Computed values

Q: What does r2SCAN give for LaNb7Cr16 (space group P-43m)?
A: The net magnetic moment is 0.00 μB per atom.

Task: estimate the r²SCAN+rVV10 result for Cu$_{2}$ZnGeTe$_{4}$ (space group I$\bar{4}$2m, no. 121).
Answer: formation energy -0.20 eV per atom

Task: estimate the r²SCAN+rVV10 result for monoclinic CsGaSb4Si2Se12 (space group Cc).
Answer: volume 29.4 Å³ per atom

Q: What does r²SCAN+U give for CaCdFeGaO5 (space group P212121)?
A: The volume is 12.2 Å³ per atom.

Q: What does r2SCAN give for the (010) surface of Li6TaSb17O48 (space group P1)?
A: The surface energy is 1.40 J/m².

Task: estimate the r²SCAN+rVV10 result for Zn$_{13}$Al$_{3}$ (space group P$\bar{6}$m2, no. 187).
Answer: net magnetic moment 0.00 μB per atom

Task: estimate the r2SCAN result for NiCr$_{2}$Te$_{3}$ (space group R$\bar{3}$c, no. 167) (remark: with most of the surface rearranged).
Answer: mean surface energy of the equilibrium shape 0.30 J/m², flatness of the equilibrium shape 1.22, elongation of the equilibrium shape 1 and formation energy of a 5 nm particle -0.205 eV per atom

Q: What does r2SCAN give for Ti$_{2}$InO (space group P$\bar{3}$m1, no. 164)?
A: The density is 6.41 g/cm³, the energy above competing phases is 171 meV/atom, the cohesive energy is 5.02 eV/atom and the states at Fermi level is 0.68 per eV per atom.

Task: estimate the r2SCAN result for the (010) surface of BeCoAlO4 (space group Pnma) (no spin) (remark: may be polar).
Answer: surface energy 2.63 J/m²

Task: estimate the r2SCAN result for SrSnF$_{6}$ (space group R$\bar{3}$, no. 148).
Answer: electronic permittivity by r2SCAN 2.31

Task: estimate the HSE06 result for α-NaVO$_{3}$ (space group C2/c, no. 15).
Answer: calculated least direct gap 4.90 eV
When it is measured, the band gap is 3.1 eV (powder, 295 K, diffuse reflectance).

Q: What does PBEsol ΔSCF, scaled to measurement give for NaLa2Al3Hf2O12 (space group I41/acd)?
A: The estimated energy of Ce³⁺'s lowest 4f-5d absorption is 2.96 eV.

Task: estimate the BEEF-vdW, on RPBE's structures result for the (0001) surface of Zr$_{2}$TiGe$_{2}$C$_{2}$ (space group P$\bar{3}$m1, no. 164) (slab: large).
Answer: adsorption energy of H by BEEF-vdW -0.26 eV, adsorption energy of OH by BEEF-vdW -0.31 eV and adsorption energy of H less that of OH by BEEF-vdW 0.06 eV

Q: What does r2SCAN give for RbOs(PO4)2 (space group C2/m)?
A: The shear modulus is 24 GPa and the Young's modulus is 61 GPa.

Q: What does r²SCANh give for ordered Sr$_{8}$BiZr$_{1.5}$Ti$_{5.5}$O$_{24}$ (space group P1, no. 1)?
A: The calculated band gap is 2.43 eV.

Task: estimate the r2SCAN result for BiNb5O15 (space group P-1).
Answer: net magnetic moment 0.00 μB per atom

Q: What does r²SCAN+rVV10 give for CsNb$_{16}$Si$_{4}$Te$_{16}$ (space group C2/m, no. 12)?
A: The calculated band gap is 0.00 eV.

Task: estimate the r²SCAN+rVV10 result for CaHgC$_{4}$ (space group P6/mmm, no. 191).
Answer: bulk modulus 105 GPa

Q: What does r²SCAN+U+rVV10 give for the (01$\bar{1}$2) surface of SrNi$_{4}$O$_{8}$ (space group R$\bar{3}$m, no. 166)?
A: The surface energy is 0.97 J/m².

Q: What does r²SCAN+rVV10 give for Bi$_{2}$Zn$_{2}$Sb$_{4}$Te$_{4}$Se$_{2}$S$_{5}$ (space group P$\bar{3}$m1, no. 164)?
A: The net magnetic moment is 0.00 μB per atom.

Q: What does r2SCAN give for the (310) surface of Y4GaThS4 (space group I4/m) (remark: on (310), with the saddle 0.08 eV below the gas)?
A: The barrier to splitting gaseous NH3 in r2SCAN is 0.00 eV.

Q: What does HSEsol give for Ba$_{8}$O(O$_{2}$)$_{7}$ (space group I4mm, no. 107)?
A: The formation energy is -2.06 eV per atom.

Q: What does r²SCAN+rVV10 give for Ra$_{3}$SnSi$_{3}$Se (space group Pnma, no. 62)?
A: The formation energy is -0.83 eV per atom.

Q: What does r2SCAN give for NaC$_{6}$ (space group P6/mmm, no. 191)?
A: The net magnetic moment is 0.00 μB per atom.